First-principles data

Crystal, Space group, System, Method, Remark, Result, experiment
Sn4CdSe2Te3, "R3m, no. 160", -, DFT-HSE06, -, atomic volume 30 A^3/atom, -
Ag4InBi, "F-43m, no. 216", -, DFT-r2SCAN, -, ΔEf 0.1 eV per atom, -
CmO2, Fm-3m, "-1.5% biaxial strain in the (111) plane, other dimensions held", EV93, -, max. atomic spin moment ms 6.262 μ_B, -
Tl4HClBr2, "P2/m, no. 10", -, vdW-DF-C09, doubtful, me* 0.29 m_e, -
WO3, Pm-3m, -, DFT-HSE06, -, a-axis length 3.790 Å; mass per unit volume 7.072 g/cm³; mean nearest-neighbor separation 1.895 Å; minimum first-shell coordination distance d_min of W 1.895 Å; longest W–X distance (X = first-shell neighbor) 1.895 Å, "a = 3.772 Å (powder); WO3 (monoclinic, P21/c): density 7.2 g/cm³"
Mn2Rh3Sb, "P-3m1, no. 164", +3% biaxial strain parallel to (0001), AM05, -, density of states within about 0.2 eV of the Fermi energy 0.598 states/eV per atom; spin polarization near EF -2.75 %; max. atomic spin moment ms 3.747 μ_B, -
ScBiO4, "Cmmm, no. 65", -, SCAN, -, orientationally averaged effective hole mass (harmonic average) 1.645 m_e; median optical transition energy 6.524 eV, -
In6N5As, "P31m, no. 157", -, GFN1-xTB (tight binding), -, bulk modulus B0 70 GPa, -
TiSnS2Se2, "P-3m1, no. 164", -, rev-vdW-DF2, doubtful: the gap is so narrow that the bands may be crossed or inverted, calculated bandgap 0.1 eV, -
lithium gallium ditelluride, "I4/mcm, no. 140", using the InGaTe2 cell parameters, DFT-HSE06, -, calculated bandgap 1.0 eV, "unstrained LiGaTe2 (chalcopyrite, I-42d): band gap 2.31 eV"
Sn5Te7, "P-3m1, no. 164", -, DFT (LDA), -, density of states within about 0.4 eV of the Fermi energy 0.549 states/eV per atom, -
Pb5SnTe6, "C2/m, no. 12", -, MACE-MPA-0 (machine-learned potential), -, bulk modulus B0 38 GPa, -
CsRbH2, "P4/mmm, no. 123", -, DFT-r2SCAN, -, me* 0.41 m_e, -
Nb4In3, "I4/mmm, no. 139", using the Nb4Al3 cell parameters, PBEsol+DMFT, -, calculated bandgap 0.0 eV, -
Zn4S2SeTe, "Aem2, no. 39", -, AK13, doubtful, orientationally averaged effective hole mass (harmonic average) 0.555 m_e, -
ErZrCo2, "Fm-3m, no. 225", -, DFT-PBEsol, -, a-axis length 6.376 Å; mass per unit volume 9.644 g/cm³; mean nearest-neighbor separation 2.761 Å; minimum first-shell coordination distance d_min of Co 2.761 Å; longest Co–X distance (X = first-shell neighbor) 2.761 Å, -
SnB2VO6, R-3, -2.4% uniaxial strain along [0001], DFT-HSE06, "doubtful: the k-points may have missed a band edge, or a crossing of bands", calculated bandgap 2.1 eV, -
NbNi2Si, "Fm-3m, no. 225", -, DFT-r2SCAN, -, mass per unit volume 7.868 g/cm³; mean nearest-neighbor separation 2.537 Å; a-axis length 5.860 Å; mean distance between the nickel site and the 8 closest atoms 2.537 Å, -
Ca2CdPt4Ge3, "P-4m2, no. 115", -, HISS, -, density of states within about 0.2 eV of the Fermi energy 0.373 states/eV per atom, -
xenon(II) bromide, "I4/mmm, no. 139", -, DFT (LDA), -, atomic volume 39 A^3/atom, -
Mg2CuGaSe4, "C2, no. 5", -, DFT-HSE06, -, mass per unit volume 4.271 g/cm³; mean nearest-neighbor separation 2.466 Å, -
Y3ScO6, R3, -, r²SCAN+D3(BJ)-ATM, -, me* 0.75 m_e, -
Zr3Ni4Ge4, "Immm, no. 71", -, DFT-PBEsol, -, atomic volume 15 A^3/atom, -
Mn3Pb3Se5Te, "P3m1, no. 156", -, DFT-r2SCAN, -, ΔEf -0.7 eV per atom, -